Calculated properties

crystal  space group  case  experimental value  functional  remark  highest optical phonon frequency at Γ [1/cm]
1T-platinum disulphide  -  using the PtSe2 cell parameters  PtS2 (P-3m1): highest zone-centre phonon 343 cm⁻¹ (film, Raman)  DFT-LDA  without LO-TO splitting  303
Be12 Ni1  I4/mmm  -  -  PW91  doubtful; without LO-TO splitting  959
delafossite CuInO2  R-3m  +1.5% biaxial strain in the (0001) plane  unstrained CuInO2 (3-layer polytype, R-3m): highest zone-centre phonon 678 cm⁻¹ (powder, Raman)  DFT (PBE)  without LO-TO splitting  621
Al1 Ga5 P6  P3m1  -1% isotropic strain within the (0001) plane  -  DFT (PBE)  without LO-TO splitting  446
CaCdSi2O6  C2/c  -  -  SevenNet-0 (machine-learned potential)  without LO-TO splitting  1021
Al2 As2 Ga1 Sb1  Imm2  -  -  PBE+D3(BJ)  without LO-TO splitting  353
Fe1 O2 S1 Sr1  P4/mmm  -  -  PET-OMat-S (machine-learned potential)  without LO-TO splitting  370
TaNbN2  P3m1  -  -  MACE-MPA-0 (machine-learned potential)  without LO-TO splitting  480
beta-trisilicon tetranitride  -  -1.6% isotropic strain within the (0001) plane  unstrained Si3N4 (P63/m): highest zone-centre phonon 1047 cm⁻¹ (Raman)  DFT (r2SCAN)  without LO-TO splitting  1096
C2 Hf1 N3 Zr4  I4/mmm  -  -  SevenNet-0 (machine-learned potential)  without LO-TO splitting  568
N2 Sc1 Y1  P4/mmm  -  -  LAK  without LO-TO splitting  521
Mg1 Zn2  Fd-3m  using the MgCu2 cell parameters  -  SevenNet-0 (machine-learned potential)  without LO-TO splitting  387
Cu1 In1 Pb2  P4/mmm  -  -  DFT (PBEsol)  without LO-TO splitting  121
ordered In0.5Al1.5O3  C2/m  -  -  MACE-MPA-0 (machine-learned potential)  without LO-TO splitting  832
La1 Li3 P1 Sb1  P3m1  using the Li3LaPAs cell parameters  -  DFT (PBE)  without LO-TO splitting  467
AlN  F-43m  -  AlN (F-43m): highest zone-centre phonon 646 cm⁻¹ (film, infrared spectroscopic ellipsometry)  DFT (PBE)  without LO-TO splitting  637